Simulation summary

compound & symmetry & case & method & mean atomic volume [Å^3/atom] & experiment \\
\hline
rhombohedral PbSnTe$_{2}$ & R-3m & - & MACE-MPA-0 (machine-learned potential) & 34.1 & - \\
hcp Cu & - & - & MACE-MPA-0 (machine-learned potential) & 12.0 & Cu (Fm-3m): volume 11.81 Å³/atom (diffraction) \\
θ-TaN & P-6m2 & +0.5% biaxial strain in the (0001) plane & PBEsol & 10.7 & unstrained TaN (P-6m2): volume 10.78 Å³/atom (diffraction) \\
rhombohedral C$_{2}$TaTi & R3m & +2% biaxial strain in the (0001) plane & PET-MAD-S 1.6 (machine-learned potential) & 13.9 & - \\
orthorhombic GaInS$_{2}$Te & Imm2 & - & PET-MAD-S 1.6 (machine-learned potential) & 28.8 & - \\
Si3Ge5 & P-43m & - & PBEsol & 21.6 & - \\
CdHgSTe & P3m1 & - & MACE-MPA-0 (machine-learned potential) & 31.7 & - \\
hexagonal CTi & P6$_{3}$/mmc & - & PET-OMAD-S (machine-learned potential) & 12.0 & CTi (Fm-3m): volume 10.13 Å³/atom (diffraction) \\
rhombohedral AlInMgO$_{4}$ & R3m & - & SevenNet-0 (machine-learned potential) & 11.5 & - \\
tetragonal NdO$_{5}$SrV$_{2}$ & P4/mmm & - & PBEsol & 11.8 & - \\
tetragonal Al$_{5}$CuNi$_{4}$ & P4/m & - & PBEsol & 11.9 & - \\
monoclinic SnTe$_{4}$Zr & P2/m & +3% uniaxial strain along [001] & PBE+D3(BJ) & 30.8 & - \\
monoclinic ordered CuScS$_{1.5}$Se$_{0.5}$ & C2 & at 0.5 GPa & PBEsol & 20.9 & - \\
MgCdZn2S4 & Pm & - & PBE+SOC & 22.7 & - \\
tetragonal Ga$_{5}$PtW$_{2}$ & P4/mmm & - & PET-OMat-S (machine-learned potential) & 15.8 & - \\
orthorhombic AsGa$_{2}$Rh$_{5}$ & Pbam & +0.5% biaxial strain in the (100) plane & PBEsol & 13.8 & - \\
orthorhombic O$_{3}$PbZr & Amm2 & - & PBE & 15.0 & volume 14.36 Å³/atom (diffraction) \\
tetragonal BrCl$_{2}$CsPb & P4/mmm & -2.4% biaxial strain in the (100) plane & PBEsol+D3(BJ) & 34.5 & - \\
SrCaZr2O6 & I-42m & - & MACE-MPA-0 (machine-learned potential) & 14.0 & - \\
rhombohedral ordered CdS$_{0.5}$Se$_{0.5}$ & R3m & - & LDA & 25.3 & - \\
Ce2ZrO6 & P-3m1 & +0.8% biaxial strain in the (0001) plane & CHGNet 0.3.0+D3(BJ) (machine-learned potential) & 12.7 & - \\
trigonal ordered Si$_{0.5}$Sn$_{0.5}$ & P-3m1 & - & GFN1-xTB (tight binding) & 26.4 & - \\
monoclinic ordered In$_{0.5}$Ga$_{1.5}$O$_{3}$ & Cm & -0.5% biaxial strain in the (010) plane & PBEsol & 11.6 & - \\
rhombohedral ordered AlP$_{0.5}$As$_{0.5}$ & R3m & -1% uniaxial strain along [1-100] & PBE+D4 & 21.4 & - \\